tetragonal Cu23BiNaAs7S32 (#111)
functional: HSEsol
average volume per atom: 18.2 A^3/atom

rhombohedral Bi3Sb2Br2 (#166)
functional: r²SCAN+D4
average volume per atom: 33.0 A^3/atom

monoclinic Y2O3
functional: r²SCAN+rVV10
average volume per atom: 13.6 A^3/atom
experimental value: Y2O3 (Ia-3): volume 14.87 Å³/atom (diffraction)

Au (P63/mmc)
functional: r²SCAN+rVV10
average volume per atom: 17.2 A^3/atom
experimental value: Au (Fm-3m): volume 16.88 Å³/atom (293 K, diffraction)